{"compound": "hexagonal In₃IrPd₂Y₃", "space_group": "P6̄2m", "method": "r²SCAN", "remark": "metallic, and in good metals electrons carry most of the heat", "K/μ": 3.77, "longitudinal sound velocity v_L [km s⁻¹]": 3.97, "v_t [km s⁻¹]": 1.76, "v_m [km s⁻¹]": 1.98, "T_Debye [K]": 212, "minimum lattice thermal conductivity [W/(m·K)]": 0.53}
{"compound": "La2YP3", "space_group": "I4/mmm", "method": "r²SCAN+rVV10", "remark": "metallic, and in good metals electrons carry most of the heat", "K/μ": 1.55, "longitudinal sound velocity v_L [km s⁻¹]": 5.56, "v_t [km s⁻¹]": 3.27, "v_m [km s⁻¹]": 3.63, "T_Debye [K]": 364, "minimum lattice thermal conductivity [W/(m·K)]": 0.77}
{"compound": "hexagonal NiOSZn", "space_group": "P6₃mc", "method": "r²SCAN", "K/μ": 2.51, "longitudinal sound velocity v_L [km s⁻¹]": 5.77, "v_t [km s⁻¹]": 2.94, "v_m [km s⁻¹]": 3.30, "T_Debye [K]": 411, "minimum lattice thermal conductivity [W/(m·K)]": 1.1}
{"compound": "CaYPd2Si4", "space_group": "Amm2", "method": "r²SCAN", "remark": "metallic, and in good metals electrons carry most of the heat", "K/μ": 2.48, "longitudinal sound velocity v_L [km s⁻¹]": 5.69, "v_t [km s⁻¹]": 2.91, "v_m [km s⁻¹]": 3.26, "T_Debye [K]": 369, "minimum lattice thermal conductivity [W/(m·K)]": 0.93}
{"compound": "tetragonal HfRh₄", "space_group": "I4/m", "method": "r²SCAN", "remark": "metallic, and in good metals electrons carry most of the heat", "K/μ": 2.17, "longitudinal sound velocity v_L [km s⁻¹]": 5.41, "v_t [km s⁻¹]": 2.89, "v_m [km s⁻¹]": 3.23, "T_Debye [K]": 391, "minimum lattice thermal conductivity [W/(m·K)]": 1.0}
{"compound": "hexagonal B₈Ta₃Ti", "space_group": "P6/mmm", "method": "r²SCAN", "remark": "metallic, and in good metals electrons carry most of the heat", "K/μ": 1.30, "longitudinal sound velocity v_L [km s⁻¹]": 7.64, "v_t [km s⁻¹]": 4.70, "v_m [km s⁻¹]": 5.19, "T_Debye [K]": 744, "minimum lattice thermal conductivity [W/(m·K)]": 2.2}
{"compound": "monoclinic IrTe₅Y₆", "space_group": "C2/m", "method": "r²SCAN+rVV10", "remark": "metallic, and in good metals electrons carry most of the heat", "K/μ": 1.66, "longitudinal sound velocity v_L [km s⁻¹]": 3.91, "v_t [km s⁻¹]": 2.26, "v_m [km s⁻¹]": 2.51, "T_Debye [K]": 243, "minimum lattice thermal conductivity [W/(m·K)]": 0.49}
{"compound": "cubic AlFeIrRu", "space_group": "F4̄3m", "method": "r²SCAN", "remark": "metallic, and in good metals electrons carry most of the heat", "K/μ": 1.82, "longitudinal sound velocity v_L [km s⁻¹]": 6.02, "v_t [km s⁻¹]": 3.39, "v_m [km s⁻¹]": 3.77, "T_Debye [K]": 474, "minimum lattice thermal conductivity [W/(m·K)]": 1.3}
{"compound": "tetragonal Al₄Ca₂CuPt₃", "space_group": "P4̄m2", "method": "r²SCAN", "remark": "metallic, and in good metals electrons carry most of the heat", "K/μ": 4.68, "longitudinal sound velocity v_L [km s⁻¹]": 4.25, "v_t [km s⁻¹]": 1.73, "v_m [km s⁻¹]": 1.96, "T_Debye [K]": 221, "minimum lattice thermal conductivity [W/(m·K)]": 0.61}
{"compound": "La2MgPd3Si4", "space_group": "P-4m2", "method": "r²SCAN", "remark": "metallic, and in good metals electrons carry most of the heat", "K/μ": 2.01, "longitudinal sound velocity v_L [km s⁻¹]": 5.38, "v_t [km s⁻¹]": 2.94, "v_m [km s⁻¹]": 3.28, "T_Debye [K]": 366, "minimum lattice thermal conductivity [W/(m·K)]": 0.88}
{"compound": "cubic Ga₄Pd₁₃Y₆", "space_group": "Im3̄m", "method": "r²SCAN", "remark": "metallic, and in good metals electrons carry most of the heat", "K/μ": 2.76, "longitudinal sound velocity v_L [km s⁻¹]": 4.65, "v_t [km s⁻¹]": 2.30, "v_m [km s⁻¹]": 2.58, "T_Debye [K]": 290, "minimum lattice thermal conductivity [W/(m·K)]": 0.73}
{"compound": "monoclinic Ir₃O₈Sr₂", "space_group": "C2/m", "method": "r²SCAN", "K/μ": 3.17, "longitudinal sound velocity v_L [km s⁻¹]": 4.79, "v_t [km s⁻¹]": 2.26, "v_m [km s⁻¹]": 2.54, "T_Debye [K]": 314, "minimum lattice thermal conductivity [W/(m·K)]": 0.89}
{"compound": "tetragonal FeNi₂Ti₃", "space_group": "P4/mmm", "method": "r²SCAN", "remark": "metallic, and in good metals electrons carry most of the heat", "K/μ": 3.13, "longitudinal sound velocity v_L [km s⁻¹]": 5.77, "v_t [km s⁻¹]": 2.73, "v_m [km s⁻¹]": 3.07, "T_Debye [K]": 386, "minimum lattice thermal conductivity [W/(m·K)]": 1.1}
{"compound": "tetragonal Ba₃S₇Ta₂", "space_group": "I4/mmm", "method": "r²SCAN+rVV10", "remark": "metallic, and in good metals electrons carry most of the heat", "K/μ": 1.99, "longitudinal sound velocity v_L [km s⁻¹]": 4.88, "v_t [km s⁻¹]": 2.68, "v_m [km s⁻¹]": 2.98, "T_Debye [K]": 306, "minimum lattice thermal conductivity [W/(m·K)]": 0.68}
{"compound": "orthorhombic NSiZr₃", "space_group": "Cmcm", "method": "r²SCAN", "remark": "metallic, and in good metals electrons carry most of the heat", "K/μ": 1.64, "longitudinal sound velocity v_L [km s⁻¹]": 6.98, "v_t [km s⁻¹]": 4.05, "v_m [km s⁻¹]": 4.49, "T_Debye [K]": 524, "minimum lattice thermal conductivity [W/(m·K)]": 1.3}
{"compound": "α-N₄Si₃", "method": "r²SCAN", "K/μ": 1.65, "longitudinal sound velocity v_L [km s⁻¹]": 11.7, "v_t [km s⁻¹]": 6.75, "v_m [km s⁻¹]": 7.49, "T_Debye [K]": 1020, "minimum lattice thermal conductivity [W/(m·K)]": 2.9, "measured": "N4Si3 (cubic spinel (gamma), Fd-3m): longitudinal speed of sound 12.55 km/s (ceramic, Brillouin scattering); N4Si3 (phase not stated): transverse speed of sound 6.3 km/s, Debye temperature 1150 K"}